Simulation summary

crystal & space group & case & functional & remark & result & lab value \\
\hline
Pt3Zn & P-6m2 & - & HSE & doubtful: it includes the strain energy of another functional's geometry & ΔHf -0.32 eV/atom & - \\
Hg3STe2 & Cmc21 & - & HISS & - & theoretical minimum direct band gap 0.409 eV & - \\
chalcopyrite silver gallium diselenide & - & under uniaxial strain of +0.8% in the [110] direction & HSE & - & theoretical minimum direct band gap 1.386 eV; strain-induced change in total energy 0.270 meV per atom; uniaxial stress σ (positive in tension) 0.432 GPa & unstrained AgGaSe2 (I-42d): band gap 1.83 eV (direct) \\
Sc2GaN3 & C2/m & - & GGA-PBEsol & - & V/N 10.6 Å^3/atom & - \\
O1-nickel(IV) oxide & P-3m1 & +2.4% shear, axes [1-100] and [0001] & HSE06+D3 & - & lowest zone-center optical phonon frequency (negative if imaginary) 575.1 cm⁻¹ & - \\
3R-molybdenum(IV) selenide & R3m & under uniaxial strain of +1.5% in the [11-20] direction & GFN1-xTB (tight binding) & without LO-TO splitting & maximum zone-center phonon frequency (no LO-TO splitting) 288 cm⁻¹ & MoSe2 (bilayer, P63/mmc): highest zone-centre phonon 354 cm⁻¹ (few layers, 2 layers, 4 K, near-resonant Raman) \\
RbSr2TaO5 & Immm & - & GW (G0W0 from HSE06) & - & theoretical minimum direct band gap 5.752 eV & - \\
LaC & I4/mmm & - & DFT-LDA & - & V/N 19.2 Å^3/atom & - \\
RbKAu2SeS & Amm2 & -0.5% biaxial strain in the (001) plane & r²SCAN & - & strain-induced change in total energy 0.155 meV per atom; mean biaxial stress (tension positive) -0.165 GPa & - \\
alpha-arsenic(III) telluride & - & under uniaxial strain of -3% in the [001] direction & SCAN+rVV10 & - & strain-induced change in total energy 3.184 meV per atom; uniaxial stress σ (positive in tension) -1.159 GPa & - \\
titanium mononitride & R3m & - & r²SCAN & - & cell length a 2.944 Å; c lattice constant 15.34 Å; volumetric mass density 5.354 g/cc; mean nearest-neighbour distance 2.092 Å & TiN (cubic, Fm-3m): density 5.44 g/cm³ (theoretical (X-ray) density) \\
VPd2 & Cmcm & - & GGA-PBEsol & - & volumetric mass density 10.45 g/cc; mean nearest-neighbour distance 2.640 Å; cell length a 8.173 Å; b-axis lattice constant 4.643 Å; c lattice constant 4.416 Å; ⟨d⟩ from the Pd site to its 12 NNs 2.706 Å & - \\
RbLaIn2Cl6 & R3 & -0.8% biaxial strain in the (10-10) plane & r²SCAN & - & lowest zone-center optical phonon frequency (negative if imaginary) 34.10 cm⁻¹; ⟨ε∞⟩ 3.096; long-wavelength index of refraction (isotropic average) 1.760 & - \\
MgH4O2I2 & C2/m & - & SevenNet-l3i5 (machine-learned potential) & - & bulk modulus B0 17 GPa & - \\
IrIn6 & P4/mmm & +3% (110) biaxial strain & GGA-PBEsol & - & lowest zone-center optical phonon frequency (negative if imaginary) 17.13 cm⁻¹ & - \\
MoPd4 & R-3m & +0.75% (0001) biaxial strain & TM & - & electronic density of states near the Fermi level (within about 0.2 eV) 1.317 states/eV per atom; strain-induced change in total energy 2.128 meV per atom; mean biaxial stress (tension positive) 3.145 GPa & - \\
LaInSe2 & Pmn21 & - & GGA-PBEsol & - & lowest zone-center optical phonon frequency (negative if imaginary) 42.36 cm⁻¹; ⟨ε∞⟩ 13.33; long-wavelength index of refraction (isotropic average) 3.650 & - \\
Si4S7O & P1 & - & MACE-MPA-0 (machine-learned potential) & - & V/N 22.2 Å^3/atom & - \\
Sn2PtS4Se2 & P3m1 & - & DFT-LDA & - & ΔHf -0.47 eV/atom & - \\
LiRbNa2S2 & P4mm & - & r²SCAN & - & harmonic average of the effective mass of holes over crystal directions 1.031 m₀ & - \\
MgZn2S3 & Imm2 & - & AM05 & - & ΔHf -0.94 eV/atom & - \\
VNiPt2 & P4/mmm & - & GGA-PBEsol & - & longitudinal acoustic velocity (polycrystalline average) 5.214 km/s; aggregate shear-wave velocity VS 2.811 km/s; Debye temperature ΘD from the average sound velocity 394.0 K & - \\
Al6AsP3Sb2 & P1 & - & r²SCAN & - & V/N 23.6 Å^3/atom & - \\
TaNO & I41md & +1.5% (001) biaxial strain & r²SCAN & without LO-TO splitting & maximum zone-center phonon frequency (no LO-TO splitting) 794 cm⁻¹ & unstrained TaNO (P21/c): highest zone-centre phonon 835 cm⁻¹ (powder, Raman at ambient conditions) \\